Simulation summary

In the lab, MgSiN2 (Pna21) shows a = 5.282, b = 6.459, c = 4.986 Å (293 K, powder XRD, on the paper's own axes). In the lab, unstrained MgSiN2 (Pna21) shows a density of 3140 kg/m³, or 3.14 g/cm³ (ceramic, 300 K). When orthorhombic MgSiN₂ (+1% uniaxial deformation along [100]) is calculated with DFT (PBE), the a-axis lattice constant is 5.362 Å, the cell parameter along the b axis is 6.467 Å, the unit-cell parameter c is 5.023 Å, the mass density is 3.066 g/cm³, the mean nearest-neighbour (NN) spacing is 1.837 Å and the minimum first-shell distance around Mg is 2.084 Å.
We ran DFT (PBE) on Cd₃S₂Te in I4̄m2, tetragonal and found that its a-axis lattice constant is 4.367 Å, its unit-cell parameter c is 18.34 Å, its mass density is 5.022 g/cm³ and its mean nearest-neighbour (NN) spacing is 2.631 Å.
We ran DFT (PBEsol) on ordered Ga₀.₅Al₀.₅Ni in Fm3̄m, cubic and found that its a-axis lattice constant is 5.731 Å, its mass density is 7.555 g/cm³ and its mean nearest-neighbour (NN) spacing is 2.482 Å.
We ran DFT (PBE) on ordered Ba₀.₅Ca₀.₅VO₃ in P6̄m2, hexagonal and found that its a-axis lattice constant is 5.665 Å, its unit-cell parameter c is 4.706 Å, its mass density is 4.765 g/cm³ and its mean nearest-neighbour (NN) spacing is 2.117 Å.